compound; case; method; remark; highest zone-center phonon frequency [cm⁻¹]; observed
rhombohedral Sb; +0.75% isotropic strain within the (0001) plane; WC; without LO-TO splitting; 134; unstrained Sb (rhombohedral beta-antimony, R-3m): highest zone-centre phonon = 150.1 cm⁻¹ (Raman microscopy)